Calculated properties

Si7 Sn5 in Cm by PBE -> cell volume per atom 27 Å³/atom
cubic PbTiO$_{3}$ in Pm-3m, under 2.5 GPa by rev-vdW-DF2 -> cell volume per atom 12 Å³/atom [observed: PbTiO3 (P4mm) at ambient pressure: volume 12.63 Å³/atom (diffraction)]
Pb2 Pd1 in I4/mcm, uniaxially strained by -1.5% along [001] by PBE -> cell volume per atom 24 Å³/atom [observed: unstrained Pb2 Pd1 (I4/mcm): volume 22.95 Å³/atom (diffraction)]
ScGaO3 in C2/m by MACE-MPA-0+D3(BJ) (machine-learned potential) -> cell volume per atom 12 Å³/atom
ordered HfGe$_{0.5}$Si$_{0.5}$O$_{4}$ in I-4, -1.2% (110) biaxial strain by MACE-MPA-0 (machine-learned potential) -> cell volume per atom 10 Å³/atom
wurtzite BAs in P63mc, -1.2% biaxial strain in the (0001) plane by PBE -> cell volume per atom 14 Å³/atom [observed: unstrained BAs (F-43m): volume 13.63 Å³/atom (diffraction)]
Nb1 O5 Ta1 in Pmc2$_{1}$ by PBEsol -> cell volume per atom 12 Å³/atom
C1 Fe3 in Cmcm, under 6 GPa by PBE -> cell volume per atom 9 Å³/atom [observed: C1 Fe3 (Pnma) at ambient pressure: volume 9.69 Å³/atom (260 K, diffraction)]